DFT results

Sr$_{2}$Cu$_{4}$Ge$_{3}$Si [No. 115]; r2SCAN meta-GGA; volume 18.1 Å³/atom
Rb2BaInSb2 [Pmc21]; r2SCAN+rVV10; volume 39.0 Å³/atom
iron indium vanadium fluoride FeInVF$_{6}$ [No. 5]; r2SCAN+U; volume 16.6 Å³/atom
Zr4NbNi4P4 [I4/m]; r2SCAN meta-GGA; volume 14.5 Å³/atom
intermetallic CaAg$_{4}$Ga [No. 216]; r2SCAN meta-GGA; volume 19.9 Å³/atom
Mn4ZnGaC2 [P-6m2]; r2SCAN meta-GGA; volume 11.4 Å³/atom
La2Fe5Co12 [R-3m]; r2SCAN meta-GGA; volume 13.5 Å³/atom
Sm-type Y [No. 166]; r2SCAN meta-GGA; volume 33.5 Å³/atom; vs experimental value: Y (P63/mmc): volume 33.01 Å³/atom (diffraction)
Y$_{8}$SiSe$_{3}$S$_{4}$ [No. 166]; r2SCAN meta-GGA; volume 22.7 Å³/atom
CuNi2SeS2 [Cmc21]; r2SCAN meta-GGA; volume 17.6 Å³/atom
Ag$_{2}$Hf(PO$_{4}$)$_{2}$ [No. 147]; r2SCAN meta-GGA; volume 14.2 Å³/atom
CsSbBr$_{6}$ [No. 12]; r2SCAN+rVV10; volume 37.1 Å³/atom
titanium tantalum antimonide Ti$_{2}$TaSb [No. 123]; r2SCAN meta-GGA; volume 18.0 Å³/atom
sodium calcium actinium oxide NaCa$_{2}$AcO$_{4}$ [No. 139]; r2SCAN meta-GGA; volume 15.4 Å³/atom
Zr$_{2}$TiNi$_{3}$PdAs$_{4}$ [No. 6]; r2SCAN meta-GGA; volume 16.1 Å³/atom
Ca7GeN6 [Pbcn]; r2SCAN meta-GGA; volume 15.6 Å³/atom; vs experimental value: volume 15.71 Å³/atom (200 K, diffraction)
barium calcium nickel fluoride BaCaNiF$_{6}$ [No. 163]; r2SCAN+U; volume 16.8 Å³/atom
Ni3Zn4 [R-3m]; r2SCAN meta-GGA; volume 12.7 Å³/atom
Rb2Ni2UTe4 [P-1]; r2SCAN+rVV10; volume 30.6 Å³/atom
Ca$_{3}$TeO$_{6}$ [No. 14]; r2SCAN meta-GGA; volume 13.0 Å³/atom
CsFe2GeI8 [P1]; r2SCAN+U+rVV10; volume 42.3 Å³/atom
tantalum molybdenum boride TaMoB$_{3}$ [No. 63]; r2SCAN meta-GGA; volume 9.6 Å³/atom
intermetallic AuIn$_{3}$Sn [No. 12]; r2SCAN meta-GGA; volume 25.7 Å³/atom
sodium neptunium vanadium oxide Na$_{2}$NpVO$_{6}$ [No. 12]; r2SCAN+U; volume 12.1 Å³/atom
intermetallic Ca$_{3}$Mg$_{4}$Cu$_{2}$ [No. 12]; r2SCAN meta-GGA; volume 25.7 Å³/atom
magnesium neptunium chloride MgNpCl$_{6}$ [No. 148]; r2SCAN+rVV10; volume 25.4 Å³/atom
intermetallic Ca$_{2}$RuGa$_{2}$ [No. 71]; r2SCAN meta-GGA; volume 22.0 Å³/atom
Ta2Nb3Fe [Cmmm]; r2SCAN meta-GGA; volume 16.9 Å³/atom
intermetallic Mg$_{17}$CuZn$_{11}$ [No. 8]; r2SCAN meta-GGA; volume 18.0 Å³/atom
magnesium zinc telluride MgZnTe$_{2}$ [No. 62]; r2SCAN+rVV10; volume 35.6 Å³/atom
intermetallic SrCa$_{2}$Pd$_{7}$Pt$_{2}$ [No. 166]; r2SCAN meta-GGA; volume 18.6 Å³/atom
blödite-type Na$_{2}$Mn(SO$_{4}$)$_{2}$·4H$_{2}$O; r2SCAN+U; volume 10.1 Å³/atom; vs experimental value: volume 10.22 Å³/atom (293 K, diffraction)